First-principles data

When tetragonal Na3WO4Cl (space group P4/nmm, #129) is calculated with LAK, the enthalpy of formation is -2.38 eV atom⁻¹.

When wurtzite CdS (space group P63mc) is calculated with BLYP, the enthalpy of formation is -0.71 eV atom⁻¹. When it is measured, the formation enthalpy is -161.9 kJ/mol (greenockite, 298.15 K).

When pyrochlore La2Hf2O7 (space group Fd-3m) is calculated with PBE0, the enthalpy of formation is -3.71 eV atom⁻¹.

We ran vdW-DF3-opt2 on β-Ti3Au and found that its enthalpy of formation is -0.39 eV atom⁻¹.

We ran r²SCAN on orthorhombic BaI2 (space group Pnma, #62) and found that its enthalpy of formation is -2.09 eV atom⁻¹. In experiments on it, the formation enthalpy is -605.4 kJ/mol (C23, 298 K).

We ran r2SCAN+D4 on Ni3Sn-type LaAl3 (space group P63/mmc, #194) and found that its enthalpy of formation is -0.47 eV atom⁻¹. When LaAl3 (P63/mmc) is measured, the formation enthalpy is -176 kJ/mol (powder, direct calorimetry).

When spinel CuRh2S4 (space group Fd-3m) is calculated with GGA-PBEsol, the enthalpy of formation is -0.52 eV atom⁻¹.

We ran PBE0 on β-K2CrO4 and found that its enthalpy of formation is -1.86 eV atom⁻¹. When it is measured, the formation enthalpy is -1382.8 kJ/mol (298 K).

We ran BLYP on cubic La2O3 (space group Ia-3) and found that its enthalpy of formation is -3.60 eV atom⁻¹. In experiments on La2O3 (P-3m1), the formation enthalpy is -1793 kJ/mol (298 K, combustion calorimetry).

When Pd2TiIn (space group Fm-3m) is calculated with BEEF-vdW, with its ensemble's spread, the enthalpy of formation is -0.53 eV atom⁻¹.

We ran r²SCAN on BaFeF4 (space group Cmc21) and found that its enthalpy of formation is -3.29 eV atom⁻¹.

When cubic SiP2O7 (space group Pa-3, #205) is calculated with HSE06+D3, the enthalpy of formation is -2.43 eV atom⁻¹.

When monoclinic KB3O5 (space group P21/c, #14) is calculated with HSE06+D3, the enthalpy of formation is -2.54 eV atom⁻¹. As measured, K2B6O10 (phase not stated) has a formation enthalpy of -1107.4 kcal/mol (polycrystal, 298 K, solution calorimetry).

We ran r2SCAN+D4 on rock-salt TiN (space group Fm-3m) and found that its enthalpy of formation is -2.03 eV atom⁻¹. In experiments on it, the formation enthalpy is -338.1 kJ/mol (298 K).

We ran rVV10 on FeSb2O4 (space group P42/mbc) and found that its enthalpy of formation is -1.31 eV atom⁻¹.

We ran HSEsol on monoclinic YCl3 (space group C2/m, #12) and found that its enthalpy of formation is -2.52 eV atom⁻¹. When YCl3 (C2/m) is measured, the formation enthalpy is -1000 kJ/mol (single crystal, 298 K).

When wurtzite AlN is calculated with vdW-DF2, the enthalpy of formation is -1.62 eV atom⁻¹. Measurements on AlN (P63mc) find a formation enthalpy of -78.47 kcal/mol (hexagonal).

We ran HSE on orthorhombic Ba3ThSe7 (space group Imm2, #44) and found that its enthalpy of formation is -1.85 eV atom⁻¹.

When tetragonal ZnIn2Te4 (space group I-4, #82) is calculated with r2SCAN+D3, the enthalpy of formation is -0.48 eV atom⁻¹.

When monoclinic CoP2 (space group P21/c, #14) is calculated with BEEF-vdW, the enthalpy of formation is -0.47 eV atom⁻¹.

When scheelite SrWO4 (space group I41/a) is calculated with optB88-vdW, the enthalpy of formation is -2.95 eV atom⁻¹. Experiment gives it a formation enthalpy of -1639 kJ/mol, or -2.832 eV/atom (298 K, Barin's thermochemical tables).

When tetragonal Pb2MnO4 (space group P-421c, #114) is calculated with optB88-vdW, the enthalpy of formation is -1.60 eV atom⁻¹.

When monoclinic Ag2MoI4O14 (space group C2/c, #15) is calculated with GGA-PBEsol, the enthalpy of formation is -0.65 eV atom⁻¹.

When trigonal TlAgSe2 (space group P-31m, #162) is calculated with revPBE, the enthalpy of formation is 0.09 eV atom⁻¹.